We ran PBE+U on GdY2Ge4 (Cmcm) and found that its net spin moment is 0.0 μ_B/atom.

When K3Co2Nb3O12 (P-62m) is calculated with PBE+U, the volume per atom is 16 Å^3/atom.

When SnGe3O8 (P3m1) (on the lattice of SnSi3O8) is calculated with PBE0@PBE, the calculated smallest valence-to-conduction band gap at the same k-point is 5.870 eV.

We ran DFT (r2SCAN) on CoNi2Si6 (Immm) (biaxially strained by -0.5% in the (001) plane) and found that its calculated electronic band gap is 0.0 eV.

We ran DFT (LDA) on CdHgSTe (P3m1) (biaxially strained by -0.8% in the (0001) plane) and found that its calculated electronic band gap is 0.0 eV.

When Zr3Ta3Mo2Si4 (Amm2) (+2.4% shear strain between [100] and [001]) is calculated with DFT (r2SCAN), the average nearest-neighbor distance ⟨dNN⟩ is 2.616 Å, the distance from tantalum to the closest atom in its first coordination shell is 2.607 Å and the d_max from Ta to its first coordination shell is 3.357 Å.

We ran DFT (r2SCAN) on KMgCO3F (P-6m2) and found that its electron effective mass is 0.53 mₑ.

We ran DFT-PBE on nitratine (NaNO3) (R-3c) (+1.5% biaxial strain in the (0001) plane) and found that its E_strained − E_unstrained is 0.710 meV per atom and its average of the two in-plane principal stresses (tension taken as positive) is 0.841 GPa.

We ran DFT-PBE on In2Al3P2As3 (Cm) (+2.4% uniaxial strain along [001]) and found that its unit cell dimension a is 13.65 Å, its lattice parameter b is 4.090 Å, its cell length c is 10.33 Å, its theoretical density is 3.982 g/cc, its average nearest-neighbor distance ⟨dNN⟩ is 2.461 Å and its distance from aluminum to the closest atom in its first coordination shell is 2.371 Å.

We ran DFT (LDA) on rock-salt GeS (Fm-3m) and found that its ΔHf is -0.4 eV atom⁻¹. In the lab, GeS (Pnma) shows a formation enthalpy of -69 kJ/mol (298 K).

We ran DFT-PBE on KLaRuO4 (I4mm) (+4.5% biaxial strain in the (001) plane) and found that its volume per atom is 15 Å^3/atom.

We ran r²SCAN+D3(BJ) on In2GaP2Sb (P3m1) and found that its calculated smallest valence-to-conduction band gap at the same k-point is 0.427 eV.

We ran DFT-PBEsol on Li8WO6 (R-3) (+1.5% biaxial strain in the (0001) plane) and found that its unit cell dimension a is 5.451 Å, its cell length c is 15.13 Å, its theoretical density is 4.292 g/cc, its average nearest-neighbor distance ⟨dNN⟩ is 1.935 Å, its distance from lithium to the closest atom in its first coordination shell is 1.888 Å and its d_max from Li to its first coordination shell is 2.548 Å.

When HfSnS4 (P2/m) is calculated with PBE+D3(BJ), the theoretical density is 5.302 g/cc, the average nearest-neighbor distance ⟨dNN⟩ is 2.547 Å, the unit cell dimension a is 5.781 Å, the lattice parameter b is 3.625 Å, the cell length c is 6.360 Å and the cell angle beta (conventional cell) is 91.62 deg.

When Pb2HfTiO6 (P4mm) is calculated with SCAN, the hole effective mass (harmonic mean over directions) is 0.540 mₑ.

When AuNi3Sn4 (Pmma) is calculated with PET-OMat-S (machine-learned potential), the volume per atom is 19 Å^3/atom.

We ran DFT (r2SCAN) on titanium nitride (TiN) (Fm-3m) (with the lattice vectors of ZrN) and found that its mean density of states in a window of roughly ±0.2 eV centred on EF is 0.591 states/eV per atom, its average electron speed at the Fermi level is 5.442 10⁵ m/s, its Voigt–Reuss–Hill shear modulus is 82.87 GPa, its VRH Young's modulus is 188.5 GPa, its stiffness matrix element C11 is 139.9 GPa and its stiffness matrix element C12 is 60.10 GPa. Measurements on unstrained TiN (NaCl type, Fm-3m) find a Young's modulus of 390 GPa. Measurements on unstrained TiN (cubic, Fm-3m) find a shear modulus of 192 GPa.

When YScTaNbO8 (P2) (uniaxial [001] strain of -3.6%) is calculated with DFT-PBEsol, the calculated smallest valence-to-conduction band gap at the same k-point is 3.846 eV.

When InB7N7P (Imm2) is calculated with DFT (LDA), the calculated electronic band gap is 0.0 eV.

We ran rVV10 on WTa3S2Se6 (P3m1) and found that its ΔHf is -0.7 eV atom⁻¹.

When ordered Cd0.5Hg0.5O (P4/mmm) (biaxially strained by +2.4% in the (001) plane) is calculated with DFT-PBEsol, the volume per atom is 14 Å^3/atom. In experiments on unstrained Cd0.5Hg0.5O (C2/m), the volume is 15.04 Å³/atom (diffraction).

We ran RPBE on rutile NbO2 (P42/mnm) and found that its volume per atom is 12 Å^3/atom. Experimentally, NbO2 (I41/a) has a volume of 11.59 Å³/atom (diffraction).

When WTiO4 (Cmmm) (uniaxial [001] strain of -1%) is calculated with DFT-PBEsol, the calculated electronic band gap is 0.0 eV.

We ran HSE06@PBE on ordered InP0.8As0.2 (Cm) and found that its calculated smallest valence-to-conduction band gap at the same k-point is 0.996 eV.

We ran DFT (r2SCAN) on KLaO2 (R-3m) and found that its lowest zone-center optical phonon frequency (negative if imaginary) is 91.93 cm⁻¹.

When NbTiN2 (P4/mmm) (with the lattice vectors of HfTiN2) is calculated with DFT (r2SCAN), the Debye temperature from elastic constants is 714.3 K.

We ran vdW-DF-C09 on BiP3Se2Te4 (Imm2) (at 2 GPa) and found that its mean density of states in a window of roughly ±0.2 eV centred on EF is 0.533 states/eV per atom.

We ran DFT-PBEsol on Pt2CuAl (P4/mmm) (uniaxial [001] strain of +1.2%) and found that its mean density of states in a window of roughly ±0.2 eV centred on EF is 0.199 states/eV per atom, its average electron speed at the Fermi level is 5.698 10⁵ m/s, its E_strained − E_unstrained is 0.767 meV per atom and its applied uniaxial stress (σ > 0 for tension) is 1.689 GPa.

We ran DFT-PBEsol on anti-CdI2-type tantalum hemicarbide (biaxially strained by -1.5% in the (0001) plane) (remark: without LO-TO splitting) and found that its top zone-centre optical mode is 686 cm⁻¹.

When Ti7Cu3Al4 (P4mm) (biaxially strained by -2% in the (001) plane) is calculated with MACE-MPA-0 (machine-learned potential), the E_strained − E_unstrained is 4.861 meV per atom and the average of the two in-plane principal stresses (tension taken as positive) is -2.606 GPa.

When Sr2PtTeO6 (C2/m) is calculated with SevenNet-l3i5 (machine-learned potential), the volume per atom is 17 Å^3/atom.

When lanthanum (La) (Im-3m) is calculated with DFT (LDA), the mean density of states in a window of roughly ±0.2 eV centred on EF is 2.735 states/eV per atom and the average electron speed at the Fermi level is 3.242 10⁵ m/s.